Simulation summary

At the PET-MAD-S 1.6 (machine-learned potential) level, CdCsLiS₂ [P3m1, No. 156] shows a volume of 26.1 A^3/atom.
According to r²SCAN+rVV10, Ge₄Ni₂Pd [R3̄m, No. 166] (biaxial ε∥ = +1.5%, (0001) plane) has a volume of 15.3 A^3/atom.
At the r2SCAN level, NaHgSbS4 [I-4] shows a volume of 29.5 A^3/atom.
In the lab, unstrained GaN (P63mc) shows a volume of 11.52 Å³/atom (diffraction). According to GFN1-xTB (tight binding), zinc-blende GaN [F-43m] (+2.4% biaxial strain in the (110) plane) has a volume of 13.3 A^3/atom.
At the LDA level, CrNi [P4/mmm] shows a volume of 10.4 A^3/atom.
In the lab, Cd2GeO4 (Pnma) shows a volume of 13.54 Å³/atom (diffraction). According to r²SCANh, Cd₂GeO₄ [C2/m, No. 12] has a volume of 11.5 A^3/atom.
At the PET-OMat-S (machine-learned potential) level, Br₄HfI₂Rb₂ [C2/m, No. 12] shows a volume of 41.2 A^3/atom.
Experiment gives KO3Ta (Pm-3m) a volume of 12.69 Å³/atom (298 K, diffraction). At the MACE-MPA-0 (machine-learned potential) level, KO₃Ta [R3̄, No. 148] shows a volume of 15.8 A^3/atom.
At the PBEsol level, YGaN2 [I-42d] shows a volume of 13.0 A^3/atom.
According to LDA, Cd₄SSeTe₂ [P4̄2m, No. 111] has a volume of 29.6 A^3/atom.
At the vdW-DF3-opt2 level, La₃S₆Sc [P3m1, No. 156] shows a volume of 24.5 A^3/atom.
According to r2SCAN, MgHg4S4Se [R3m] (-1.6% biaxial strain in the (0001) plane) has a volume of 25.6 A^3/atom.